First-principles data

orthorhombic GeSn2Zn3O6 (Pmm2), at 6 GPa | PBE+D3(BJ) | volume 13.1 Å³/atom
cubic TiTaRu2 (Fm-3m), at 12 GPa | revPBE (remark: doubtful) | density of states within about 0.2 eV of the Fermi level 0.816 states/eV per atom
W3Ru3AlSi2 (P-62m), at 4 GPa | DFT (PBE) | lattice constant a 6.123 Å | lattice constant c 3.968 Å | density 12.09 g/cm³ | mean distance to the nearest neighbour 2.456 Å | shortest distance from W to its first shell of neighbours 2.677 Å | longest distance from W to its first shell of neighbours 3.384 Å
trigonal Sr3SiSe (P3m1), at 2 GPa | DFT (PBE) | volume 32.4 Å³/atom
MgZnO2 (R3m), -1% biaxial strain in the (10-10) plane | DFT (PBE) | lowest optical phonon at the zone centre (negative if imaginary) 115.8 cm⁻¹ | mean electronic relative permittivity 3.822 | long-wavelength refractive index (mean over directions) 1.955
rhombohedral Ti3HfCN3 (R3m) | LAK | density of states within about 0.2 eV of the Fermi level 0.347 states/eV per atom
tetragonal ordered Mg0.2Zn0.8O (I-4m2), +3% biaxial strain in the (110) plane, other dimensions held | DFT (PBEsol) | calculated band gap 0.84 eV [experiment: Mg0.2Zn0.8O (wurtzite, P63mc): band gap = 3.58 eV (film, 300 K, UV-Vis transmittance and reflectance)]
monoclinic Ru5Rh (C2/m), +2.4% biaxial strain in the (001) plane | DFT (PBE) | density of states within about 0.2 eV of the Fermi level 1.127 states/eV per atom
trigonal InGa4AlN6 (P3m1) | SevenNet-l3i5 (machine-learned potential) | lowest optical phonon at the zone centre (negative if imaginary) 63.59 cm⁻¹
Ga5As3Sb2 (Cm), -3.6% biaxial strain in the (001) plane, other dimensions held | DFT (PBEsol) | mean distance to the nearest neighbour 2.429 Å | shortest distance from Sb to its first shell of neighbours 2.547 Å | longest distance from Sb to its first shell of neighbours 2.591 Å
tetragonal Pb2GaNbO6 (P4/mmm) | MACE-MPA-0 (machine-learned potential) | lowest optical phonon at the zone centre (negative if imaginary) -131.1 cm⁻¹
pyrochlore Cd2Ta2O7 | TPSS | electron effective mass 0.31 m_e